tetragonal ordered TlBr0.5Cl0.5 (space group I4_1md); r2SCAN+rVV10; volume 31.4 Å³/atom
monoclinic FeAsTe (space group P2_1/c); r2SCAN; density 7.98 g/cm³; energy above competing phases -4 meV/atom; cohesive energy 3.38 eV/atom; vs lab value: density = 7.98 g/cm³ (arsenopyrite type, 298 K, X-ray density)
Li4SiS4 (space group P42/nmc); HSE06; computed least direct gap 4.92 eV
MoF3 (space group Pm-3m); HSE06; largest atomic moment 1.71 μB; magnetisation 0.00 T; lead of parallel spins over the best other order -136 meV per magnetic atom; vs lab value: MoF3 (distorted ReO3 type, R-3c): ordered moment = 3 μB (for Mo)
orthorhombic barium aluminum sulfide BaAl2S4 (space group Fddd); r2SCAN; density 2.97 g/cm³; energy above competing phases -44 meV/atom; cohesive energy 4.74 eV/atom
triclinic Sn5Ca6Si7O30 (space group P-1); r2SCANh; computed band gap 5.21 eV
tetragonal barium samarium palladium oxide BaSm2PdO5 (space group P4/mbm); PBE (remark: 4f levels left out); computed band gap 2.20 eV
Lu3Ir2 (space group R-3); r2SCAN; density 13.87 g/cm³; energy above competing phases 36 meV/atom; cohesive energy 6.36 eV/atom; states at Fermi level 0.42 per eV per atom
tetragonal lithium aluminum sulfide LiAlS2 (space group P4_12_12); r2SCANh; volume 20.5 Å³/atom
monoclinic InLiP2Se6 (space group C2); vdW-DF-cx; formation energy -0.41 eV/atom
K4WO4Te (space group Cm); r2SCAN+rVV10; formation energy -1.93 eV/atom
tetragonal HfGeO4 (space group I4_1/amd); PBE; density 7.29 g/cm³; energy above competing phases 2 meV/atom; cohesive energy 6.31 eV/atom
TiNiPd2 (space group Cmcm), no spin; r2SCAN; formation energy -0.54 eV/atom
Cs2CuInBr6 (space group Fm-3m); HSEsol; volume 30.4 Å³/atom
cubic Cr-Tc-Al compound CrTcAl2 (space group Fm-3m); r2SCAN; density 6.01 g/cm³; cohesive energy 4.55 eV/atom; states at Fermi level 0.48 per eV per atom
orthorhombic vanadium fluoride VF3 (space group Imma); r2SCAN+U+rVV10; volume 13.0 Å³/atom; vs lab value: VF3 (R-3c): volume = 12.95 Å³/atom (diffraction)